cubic cadmium telluride, -3% strain applied along the [111] axis by Stillinger-Weber (force field) → minimum optical phonon frequency ω_min at the Γ point (imaginary modes negative) 170.9 cm-1
CuAu-I ordered InGaAs₂ in P4̄m2 by DFT-r2SCAN → minimum optical phonon frequency ω_min at the Γ point (imaginary modes negative) 63.20 cm-1
Hg3 S5 Se1 Zn3 in P3m1 by MACE-MPA-0+D3(BJ) (machine-learned potential) → minimum optical phonon frequency ω_min at the Γ point (imaginary modes negative) 17.51 cm-1
O6 Pb2 Sc1 Ta1 in Amm2 by MACE-MPA-0 (machine-learned potential) → minimum optical phonon frequency ω_min at the Γ point (imaginary modes negative) 38.96 cm-1
Al4PAs3 in R3m by GFN1-xTB (tight binding) → minimum optical phonon frequency ω_min at the Γ point (imaginary modes negative) 39.85 cm-1
Al8 Co1 Ir1 Rh2 Ru4 in Cmmm by SevenNet-l3i5 (machine-learned potential) → minimum optical phonon frequency ω_min at the Γ point (imaginary modes negative) 86.33 cm-1
In1 Lu1 Te2 in I4/mcm by SevenNet-0 (machine-learned potential) → minimum optical phonon frequency ω_min at the Γ point (imaginary modes negative) 15.92 cm-1
Pb2 S1 Se1 in C2/m by DFT-PBEsol → minimum optical phonon frequency ω_min at the Γ point (imaginary modes negative) 38.05 cm-1
Mo1 S2 Se2 W1 in R3m, at 2 GPa by PBE+D3(BJ) → minimum optical phonon frequency ω_min at the Γ point (imaginary modes negative) 37.35 cm-1
Cd1 O2 Zn1 in P4̄m2, using the MgZnO₂ cell parameters by SevenNet-0 (machine-learned potential) → minimum optical phonon frequency ω_min at the Γ point (imaginary modes negative) 71.80 cm-1
HfZr2TiO8 in I-42m, -1% biaxial strain in the (110) plane by DFT-PBEsol → minimum optical phonon frequency ω_min at the Γ point (imaginary modes negative) 88.30 cm-1
GaAlP2 in P-4m2, -0.8% biaxial strain in the (100) plane by DFT-PBEsol → minimum optical phonon frequency ω_min at the Γ point (imaginary modes negative) 114.2 cm-1, ⟨ε∞⟩ 9.432, mean long-wavelength refractive index 3.071
3R-MoSSe in R3m, biaxially strained by -3% in the (0001) plane, cell otherwise fixed by PBE+D3(BJ) → minimum optical phonon frequency ω_min at the Γ point (imaginary modes negative) 210.3 cm-1
lutetium tantalate (LuTaO₄) in P4̄m2, at 15 GPa by DFT-PBE → minimum optical phonon frequency ω_min at the Γ point (imaginary modes negative) -119.8 cm-1, ⟨ε∞⟩ 5.953, mean long-wavelength refractive index 2.440, birefringence (ne − no) -0.235; vs experiment: LuTaO4 (M'-type fergusonite, P2/a, P2/c) at ambient pressure: electronic permittivity 4.18 (ceramic, 300 K, infrared reflectivity fit)
strontiofluorite (strontium fluoride), biaxially strained by -0.75% in the (001) plane by DFT-PBEsol → minimum optical phonon frequency ω_min at the Γ point (imaginary modes negative) 221.7 cm-1, ⟨ε∞⟩ 2.288, mean long-wavelength refractive index 1.512, birefringence (ne − no) 0.005; vs experiment: unstrained SrF2 (C1, Fm-3m): refractive index 1.442 (at 589 nm); unstrained SrF2 (fluorite, Fm-3m): electronic permittivity 2.08
Al1 La2 O6 Sc1 in P4/mmm by SevenNet-l3i5 (machine-learned potential) → minimum optical phonon frequency ω_min at the Γ point (imaginary modes negative) -98.26 cm-1
MgGeNBi in P3m1 by DFT-PBE → minimum optical phonon frequency ω_min at the Γ point (imaginary modes negative) 88.96 cm-1
Br1 Hg2 P1 in R3m by SevenNet-l3i5 (machine-learned potential) → minimum optical phonon frequency ω_min at the Γ point (imaginary modes negative) 25.95 cm-1
beta-lithium nitride by DFT (LDA) → minimum optical phonon frequency ω_min at the Γ point (imaginary modes negative) 243.6 cm-1, ⟨ε∞⟩ 5.337, mean long-wavelength refractive index 2.310, birefringence (ne − no) 0.180; vs experiment: Li3N (P6/mmm): refractive index 2.12 (at 589 nm)
O6 Si2 Sn1 in C222 by DFT-PBEsol → minimum optical phonon frequency ω_min at the Γ point (imaginary modes negative) -84.22 cm-1, ⟨ε∞⟩ 2.563, mean long-wavelength refractive index 1.601
V1 Zn3 in Pm3̄m, biaxially strained by -3% in the (001) plane by DFT-PBE → minimum optical phonon frequency ω_min at the Γ point (imaginary modes negative) 150.0 cm-1
BP, sheet by MACE-MPA-0+D3(BJ) (machine-learned potential) → minimum optical phonon frequency ω_min at the Γ point (imaginary modes negative) 303.7 cm-1
Al1 Fe2 V1 in Fm3̄m, biaxially strained by +1% in the (110) plane by DFT-PBE → minimum optical phonon frequency ω_min at the Γ point (imaginary modes negative) 221.7 cm-1
germanium monoselenide (GeSe), atomically thin sheet by DFT-PBE → minimum optical phonon frequency ω_min at the Γ point (imaginary modes negative) 75.05 cm-1